First-principles data

Q: What does r2SCAN give for CrVO4-type indium phosphate (No. 63) (gap: HSE06, wavelength: 589, thickness: 500)?
A: The calculated Kane energy of the transition across the least direct gap is 0.13 eV.

Q: What does HSE06 give for lead tin fluoride (PbSnF8) (No. 119)?
A: The calculated least direct gap is 4.18 eV.

Q: What does the DFT code (rVV10) give for CAN-type AlPO4 at 480 K and 6 bar (10% SF6 in N2)?
A: The selectivity is 576.

Task: estimate the HSE06 result for gallium aluminum oxide (Ga3AlO6) (No. 146).
Answer: calculated least direct gap 5.45 eV
As measured, Al0.5Ga1.5O3 (alloy, monoclinic beta, C2/m) has a band gap of 5.15 eV (film, XPS energy loss onset).

Task: estimate the r2SCAN result for lithium copper telluride (LiCuTe) (No. 129).
Answer: electronic permittivity by r2SCAN 8.78

Task: estimate the r2SCAN result for CaIrO3-type sodium magnesium fluoride.
Answer: volume 10.9 Å³/atom
Measurements on NaMgF3 (Pnma) find a volume of 11.27 Å³/atom (275 K, diffraction).

Task: estimate the r2SCAN result for the (110) face of AsCa6InO2 (No. 225).
Answer: surface energy 0.81 J/m2

Q: What does r2SCAN give for lutetium oxyfluoride (LuOF) (No. 216)?
A: The formation energy is -4.08 eV/atom.

Q: What does r2SCAN give for Lu2OsIr intermetallic (No. 225)?
A: The magnetic moment is 0.00 μB/atom.

Q: What does r2SCAN give for Ge in Si(001) at +1.6% strain under Cl at Δμ = −0.05 eV?
A: The surface energy is 0.427 J/m², the clearing potential is -1.01 eV and the distance to a phase boundary is 0.96 eV.

Task: estimate the r2SCAN result for a neutral missing Ag atom in scheelite-type silver pertechnetate (No. 88).
Answer: change of the net moment by a vacancy 0.96 μB

Task: estimate the r2SCAN result for Ba2Pt2Cu intermetallic (No. 64).
Answer: magnetic moment 0.00 μB/atom